crystal; space group; case; functional; remark; calculated E_g^dir [eV]; lab value
GeSi₅; C2/m; -; GGA-PBEsol; -; 0.515; -
YOBr; -; sheet; DFT-LDA; -; 4.519; -
In₃ClBr₂; P6̄m2; -; DFT-LDA; -; 0.888; -
Si₂CO₆; C2; at 8 GPa; GLLB-SC; -; 10.94; -
Na₂S₃ (sodium sulfide); Cmc2₁; on the lattice of Na2Se3; r²SCANh; -; 2.184; -
bismuthinite (Bi₂S₃); Pnma; -; GGA-PBE; -; 1.384; Bi2S3 (Pnma): smallest direct gap 1.7 eV (electrodeposited film)
HfTe₂I₂; -; 2D sheet; HSE06@PBE; -; 1.881; -
ScYN₂ (scandium yttrium nitride); P4/mmm; -; HSEsol; -; 0.944; -
Ca₄Al₆O₁₂S; I4̄3m; -; r²SCAN; -; 4.158; -
Ge₂SSe; Pmn2₁; -; GW (G0W0@PBE); -; 1.423; Ge2SSe (alloy, Pnma): smallest direct gap 1.38 eV (polarised absorption and photoreflectance)
Cd₄Zn₂S₃Se₃; P3m1; +1.5% biaxial strain in the (0001) plane; HSE06@PBE; -; 1.454; -
ZnCd₅Te₆ (zinc cadmium telluride); P31m; +1% biaxial strain in the (0001) plane; WC; -; 0.850; -
ScAlBN3; P3m1; -; r²SCAN+rVV10; -; 3.137; -
TlBiSe2; R-3m; -; GGA-PBE; -; 0.221; -
Y₃TlZnP₄ (yttrium thallium zinc phosphide); P4̄3m; -0.8% biaxial strain in the (001) plane; r²SCAN; -; 1.985; -
Sc₂GaAlN₄ (scandium gallium aluminum nitride); Imm2; +0.5% uniaxial strain along [010]; GGA-PBEsol; -; 0.651; -
Zn2SSe; P3m1; +1.5% uniaxial strain along [11-20]; HSE06@PBE; -; 2.334; -
LaYSc2O6; P-3m1; -; PBE0; -; 5.652; -
BaTiO3; Amm2; +2% biaxial strain in the (100) plane; r²SCANh; -; 4.203; unstrained BaTiO3 (tetragonal, P4mm): smallest direct gap 3.05 eV (single crystal, 298 K, from k^2 extrapolation, optical absorption edge)
In2GaAlN4; P3m1; +1.6% biaxial strain in the (0001) plane, other dimensions held; HSE06@PBE; -; 1.451; -
InAlSb₂ (indium aluminum antimonide); Pmn2₁; -; HSE; -; 1.014; -
SiGe; Cm; -3% uniaxial strain along [100]; revTPSS; doubtful: the gap is so narrow that the bands may be crossed or inverted; 0.066; -
Ge₂Al₂S₅; P3̄m1; -; r²SCAN; doubtful: the gap is so narrow that the bands may be crossed or inverted; 1.160; -
GaInN₂ (gallium indium nitride); Cm; on the lattice of ScInN2; GGA-PBE; doubtful: the gap is so narrow that the bands may be crossed or inverted; 0.288; In0.5Ga0.5N (alloy, wurtzite, P63mc): band gap 1.75 eV (film, 295 K, optical absorption)
Ga₂BAs₃; Imm2; -; GW (G0W0@PBE); -; 1.265; -
Cs₂AgBiF₆ (cesium silver bismuth fluoride); Fm3̄m; -; HSE; -; 5.105; -
MgZnPI; P3m1; at 2 GPa; GGA-PBE; -; 0.899; -
inverse spinel MgGa₂O₄; Imma; +0.75% uniaxial strain along [001]; GGA-PBE; -; 2.631; -
HfSnO4; Cmmm; -1.2% uniaxial strain along [001]; HSE06@PBE; -; 4.236; -
TlBiSSe; C2/m; -; DFT-LDA; -; 0.314; TlBiSSe (trigonal layered, hexagonal setting, S/Se disordered, R-3m): band gap 0.03 eV (2 K, infrared magneto-transmission)
Cs2O; R-3m; +1.5% shear strain between [0001] and [1-100]; PBE0@PBE; -; 3.040; unstrained Cs2O (R-3m): smallest direct gap 2.2 eV (powder, 4.2 K, optical absorption)
InGaSSe; -; 2D sheet; PBE0@PBE; -; 3.275; -